Computed values

scandium niobate (P-4m2) by GGA-PBE => a-axis lattice constant 3.512 Å, length of lattice vector c 5.256 Å, D_calc 5.170 g/cc, average nearest-neighbor distance 2.012 Å
Cd₃S₂Se (Cm), ε_biax = -2.25% in the (100) plane, all other strains zero by HSE06@PBE => calculated energy band gap 1.86 eV
TlInClBr (P4mm), +2% uniaxial strain along [001] by LDA => V/N 27.0 Å^3/atom
BaCaTi2O6 (P4/mmm) by GGA-PBEsol => D_calc 5.105 g/cc, average nearest-neighbor distance 2.100 Å, a-axis lattice constant 3.919 Å, length of lattice vector c 7.819 Å, mean bond length between the Ca site and its 12 nearest neighbours 2.720 Å
CdZn2SeTe2 (Cm), on the lattice of CdZn2STe2 by r²SCAN+rVV10 => calculated direct band gap 1.332 eV
NbC (P-6m2), on the lattice of NbN by GGA-PBEsol => incompressibility 364 GPa [experiment: NbC (Fm-3m): bulk modulus 307 GPa (initial value from lattice parameter compression, shock-based marker pressure scale, high-pressure X-ray diffraction)]
TiZrLa₂O₇ (Cmc2₁), [100] axis strained uniaxially by +1% by GGA-PBEsol => a-axis lattice constant 4.029 Å, unit-cell edge length b 26.91 Å, length of lattice vector c 5.517 Å, D_calc 5.873 g/cc, average nearest-neighbor distance 2.051 Å, shortest bond length from Ti to its first coordination sphere 1.811 Å
TaNbN2 (P-6m2) by RPBE => heat of formation -0.99 eV per atom
L21 Fe₂TaAl by SevenNet-l3i5 (machine-learned potential) => incompressibility 259 GPa
Nb2CoAl (F-43m) by GGA-PBE => D_calc 7.252 g/cc, average nearest-neighbor distance 2.724 Å, a-axis lattice constant 6.290 Å, mean bond length between the Nb site and its 8 nearest neighbours 2.724 Å
LaYAl2O6 (R32), +1.2% uniaxial strain along [11-20] by r²SCAN (remark: doubtful: the cells may differ in a second way, such as a distortion that only some of them made, so their differences needn't come from the stated change) => calculated energy band gap 4.79 eV
FeZr₂Hf (P4/mmm) by LDA => D_calc 9.671 g/cc, average nearest-neighbor distance 2.787 Å, a-axis lattice constant 3.144 Å, length of lattice vector c 7.238 Å, mean bond length between the Zr site and its 13 nearest neighbours 2.972 Å
Co₂CaSr₃O₆ (Cm) by PBE+U => V/N 14.6 Å^3/atom
sodium bismuth fluoride (R-3m) by r²SCAN (remark: doubtful) => length of lattice vector c 18.67 Å
coesite (silica), ε_biax = +2.25% in the (001) plane by r²SCAN => V/N 11.8 Å^3/atom [experiment: unstrained SiO2 (C2/c): volume 11.38 Å³/atom (diffraction)]
L10 ZnPd (P4/mmm) by GGA-PBEsol => D(E) averaged from about 0.2 eV below to about 0.2 eV above EF 0.212 states/eV per atom, avg. Fermi velocity vF 10.50 10⁵ m/s, Drude plasma energy ħω_p averaged over directions 7.253 eV, ab-plane unscreened plasma frequency 6.212 eV, ωp ∥ c 8.981 eV, mean ρ0 × λ over crystal directions 10.99 10⁻¹⁶ Ω m²